compound  space group  method  result  experiment
AgNbO<sub>3</sub>  #12  r²SCAN  volume per atom 14.9 Å³/atom  AgNbO3 (Pbcm): volume = 12.15 Å³/atom (292 K, diffraction)
FITl  #12  rev-vdW-DF2  magnetic moment 0.00 μB per atom  -
cubic perovskite RbHgF3  Pm-3m  r²SCAN, of the electrons alone, at long wavelengths  optical index n 1.661; birefringence magnitude 0.000  -
C15 CaPt<sub>2</sub>  #227  r²SCAN  r2SCAN resistivity of a square wire of width 8 nm at 300 K 40.6 μΩ-cm  -
AuTl<sub>2</sub>  #140  r²SCAN  unscreened plasma frequency ω<sub>p</sub> from the r²SCAN functional 5.25 eV; r2SCAN resistivity of a square wire of width 8 nm at 300 K 59.6 μΩ-cm; r2SCAN electron-phonon resistivity at 77 K in the Ziman approximation 11.38 μΩ-cm; r2SCAN phonon-limited TCR at 300 K 0.34 % per K; r2SCAN Drude scattering time τ at 300 K 3.9 fs; resistivity anisotropy ρ<sub>max</sub>/ρ<sub>min</sub> 1.40  -
Ba3Zn2As2O2  C2/m  r²SCAN with independent particles and r²SCAN's gap  independent-particle electronic dielectric constant 8.20; polarization anisotropy of the absorption onset 0.81 eV  -
C<sub>3</sub>Mo<sub>3</sub>Sc  #221  r²SCAN, from the Fermi surface  mean plasma energy ħω_p 4.17 eV  -
NaO<sub>6</sub>ReSr<sub>2</sub>  #14  r²SCAN  theoretical density 5.92 g/cc; cohesion energy 5.45 eV/atom  -